Calculated properties

bcc Nb, at 3 GPa by PW91 -> D(E) averaged from about 0.2 eV below to about 0.2 eV above E_F 1.478 states/eV per atom, mean carrier speed at the Fermi energy 5.742 10⁵ m/s, unscreened plasma energy averaged over polarisation directions 9.557 eV, orientationally averaged ρλ figure of merit 3.782 10⁻¹⁶ Ω m²; vs observed: Nb (Im-3m) at ambient pressure: plasma energy 7.91 eV (from infrared Drude fit, optical), product of resistivity and mean free path 3.7 10⁻¹⁶ Ω m² (the empirical constant of Goodman and Kuhn)
InGaZnO4 (space group #160) by RPBE -> theoretical lowest direct bandgap 1.280 eV; vs observed: InGaZnO4 (R-3m): band gap 3.27 eV (powder, optical gap)
Nb2Pt3SSe9 (space group #156) by rVV10 -> D(E) averaged from about 0.4 eV below to about 0.4 eV above E_F 0.411 states/eV per atom
HfNbS4, two-dimensional crystal, +1% biaxial strain in its plane by PBE -> average nearest-neighbor distance ⟨d_NN⟩ 2.510 Å, vertical distance between the top and bottom atoms 2.987 Å, shortest bond length from Nb to its first coordination sphere 2.498 Å, maximum first-shell Nb–neighbour separation r_max 2.508 Å
PbSn (space group #166), started as R3m by r2SCAN+rVV10 -> cell volume per atom 30 Å³ per atom
Mo2V2S7Se (space group #6), -2% uniaxial strain along [001] by r2SCAN+rVV10 -> theoretical band gap E_g 0.0 eV
CoSe (space group #194), at 2 GPa by vdW-DF-C09 -> cell volume per atom 14 Å³ per atom; vs observed: CoSe (P63/mmc) at ambient pressure: volume 15.12 Å³/atom (diffraction)
Mg3CdZn4O8 (space group #6), -1% uniaxial strain along [001] by PBE+D4 -> hole conductivity effective mass (directional harmonic mean) 0.672 mₑ
Sn2ZrTiO6 (space group #107) by PBEsol (remark: doubtful) -> average distance from the Zr site to its 5 nearest neighbors 2.039 Å
K2ReCl3Br3 (space group #160) by PBE -> a-axis length 7.377 Å, c-axis lattice parameter 17.87 Å, crystallographic density D_x 3.611 g/cm³, average nearest-neighbor distance ⟨d_NN⟩ 2.705 Å
NiZrTa2O8 (space group #3) by PBE+U -> a-axis length 4.813 Å, b 5.765 Å, c-axis lattice parameter 5.138 Å, interaxial angle β in the conventional cell 91.20 °
Be12Ta (space group #139) by r2SCAN+rVV10 -> D(E) averaged from about 0.4 eV below to about 0.4 eV above E_F 0.180 states/eV per atom
HfTi3Nb2N6 (space group #156), at 4 GPa by PBEsol -> volume change -1.274 %
Na2GeO3 (space group #36), +2.25% biaxial strain in the (001) plane, other dimensions held by SevenNet-l3i5 (machine-learned potential) -> strain energy E_s 5.917 meV/atom, average in-plane stress (σ_xx + σ_yy)/2 (tensile > 0) 2.723 GPa
HfMoN2 (space group P3m1) by PET-OMat-S (machine-learned potential) -> bulk modulus B_0 272 GPa
Ga2AlBAs4 (space group #6) by PBEsol+D3(BJ) (remark: doubtful: the gap is so narrow that the bands may be crossed or inverted) -> theoretical band gap E_g 0.1 eV
PtCrO2 (space group #12), +2.4% uniaxial strain along [001] by PBEsol -> D(E) averaged from about 0.4 eV below to about 0.4 eV above E_F 0.222 states/eV per atom, largest local spin magnetic moment μ_spin 2.535 Bohr magnetons, strain energy E_s 7.300 meV/atom, uniaxial stress σ (positive in tension) 9.492 GPa
Mn6IrPd (space group #187) by PBE -> cell volume per atom 12 Å³ per atom
Mo3ReS4Se4 (space group #187) by PBE+D3(BJ) -> a-axis length 3.229 Å, c-axis lattice parameter 24.55 Å, crystallographic density D_x 6.876 g/cm³, average nearest-neighbor distance ⟨d_NN⟩ 2.451 Å
GaP (space group #166), +2% biaxial strain in the (11-20) plane, other dimensions held by r2SCAN+D4 -> theoretical band gap E_g 0.9 eV; vs observed: GaP (F-43m): band gap 2.24 eV (p-type)
ZrSiS (space group #129), -2.4% biaxial strain in the (001) plane by PBEsol -> strain energy E_s 19.29 meV/atom, average in-plane stress (σ_xx + σ_yy)/2 (tensile > 0) -7.444 GPa
W3MoS8 (space group #44), +3% shear strain between [001] and [010] by PBE+D3(BJ) -> theoretical lowest direct bandgap 1.518 eV; vs observed: Mo0.25W0.75S2 (alloy, P63/mmc): band gap 2.27 eV (1 layer, 300 K, scanning tunnelling spectroscopy)
MgCd4Te5 (space group I-4m2) by PBE -> theoretical band gap E_g 1.2 eV
Al4PAs3 (space group #25), +3% biaxial strain in the (001) plane by PBEsol (remark: without LO-TO splitting) -> highest Γ-point phonon frequency 398 cm^-1
alpha-quartz SiO2, +1.6% biaxial strain in the (0001) plane, other dimensions held by PBE -> ε_s 5; vs observed: unstrained SiO2 (quartz, P3121): static permittivity 4.3 (static)
InZnH3 (space group #221) by PBEsol (remark: doubtful: the cell is unstable against strain in DFT) -> elastic stiffness coefficient c11 35.63 GPa, elastic stiffness coefficient c12 68.73 GPa, elastic stiffness coefficient c44 30.54 GPa
Mg3ZnS4 (space group #12), -2.4% biaxial strain in the (010) plane by r2SCAN -> hole conductivity effective mass (directional harmonic mean) 0.647 mₑ, strain energy E_s 11.82 meV/atom, average in-plane stress (σ_xx + σ_yy)/2 (tensile > 0) -4.658 GPa
YNaOS (space group #156), on the lattice of YAgOS by PBEsol -> minimum optical phonon frequency ω_min at the Γ point (imaginary modes negative) -143.6 cm^-1
Na3AgO (space group #221) by MACE-MPA-0 (machine-learned potential) (remark: without LO-TO splitting) -> highest Γ-point phonon frequency 284 cm^-1
Fe4Co3Ni (space group Cmmm), -1% biaxial strain in the (001) plane by PBEsol (remark: doubtful) -> a-axis length 5.741 Å, b 7.740 Å, c-axis lattice parameter 3.942 Å, maximum first-shell Fe–neighbour separation r_max 2.933 Å
Hf2S (space group #194), at 8 GPa by PET-MAD-S 1.6 (machine-learned potential) -> minimum optical phonon frequency ω_min at the Γ point (imaginary modes negative) 77.08 cm^-1
ZnIn2S4 (space group P63mc), -1% uniaxial strain along [1-100] by optB88-vdW -> cell volume per atom 24 Å³ per atom; vs observed: unstrained ZnIn2S4 (P63mc): volume 22.63 Å³/atom (diffraction)